BaPd2Sb2, (100) film, about 7 Å thick
functional: PBEsol
lattice parameter along the a axis: 4.712 Å
b: 10.67 Å
avg. NN distance rNN: 2.788 Å
height difference Δz between the highest and lowest atoms: 5.010 Å

K2NaO4Sb in #82
functional: PBEsol
lattice parameter along the a axis: 6.105 Å
lattice parameter c: 7.854 Å
density ρ: 3.255 g/cm3
avg. NN distance rNN: 2.156 Å
minimum distance between any two atoms: 1.896 Å

AgRh2Zn3 in #123
functional: r2SCAN
lattice parameter along the a axis: 3.062 Å
lattice parameter c: 8.959 Å

In2N4ScY in #99, Si_{In} center (site 1 of 2), 1 of 8 replaced
functional: r2SCAN
lattice parameter along the a axis: 3.313 Å
lattice parameter c: 9.267 Å
mean distance between the dopant and its 6 nearest neighbours: 2.135 Å
volume change per atom: -1.304 %

C2HfTa in #166, Nb_{Ta} center, 1 of 7 replaced
functional: r2SCAN
lattice parameter along the a axis: 3.208 Å
lattice parameter c: 15.79 Å
mean distance between the dopant and its 6 nearest neighbours: 2.259 Å
volume change per atom: 0.087 %

Ga2NbTa2 in #127, W_{Ta} center, 1 of 12 replaced
functional: r2SCAN
lattice parameter along the a axis: 6.861 Å
lattice parameter c: 3.495 Å
mean distance between the dopant and its 6 nearest neighbours: 2.665 Å
volume change per atom: -0.519 %

FeSi2 in Cmce, Cd substituting for Si (site 2 of 2), 6.25% Cd
functional: r2SCAN
lattice parameter along the a axis: 9.908 Å
b: 7.840 Å
lattice parameter c: 7.849 Å
mean distance between the dopant and its 9 nearest neighbours: 2.572 Å
volume change per atom: 3.978 %

beta-cristobalite SiO2 in I-42d, V substituting for Si, 1 in 16
functional: HSE06
lattice parameter along the a axis: 5.034 Å
lattice parameter c: 7.397 Å
mean distance between the dopant and its 4 nearest neighbours: 1.764 Å
volume change per atom: 1.631 %

AsCuNaRb in #11
functional: PBEsol
lattice parameter along the a axis: 6.331 Å
b: 5.358 Å
lattice parameter c: 6.401 Å
density ρ: 3.862 g/cm3
avg. NN distance rNN: 2.773 Å
lattice parameter β (conventional cell): 102.0 deg

Ge2HfNi2 in #139, Cu_{Ni} center, 25% Cu doping
functional: r2SCAN
lattice parameter along the a axis: 3.793 Å
lattice parameter c: 10.14 Å
mean distance between the dopant and its 4 nearest neighbours: 2.349 Å
volume change per atom: 0.977 %

Al6CoRh3Ru2 in #69
functional: r2SCAN
lattice parameter along the a axis: 5.918 Å
b: 5.920 Å
lattice parameter c: 17.69 Å

BrEuI in #62
functional: PBEsol
lattice parameter along the a axis: 8.235 Å
b: 4.667 Å
lattice parameter c: 9.575 Å
experiment: a = 8.372, b = 4.74, c = 9.799 Å (293 K, diffraction, on the paper's own axes)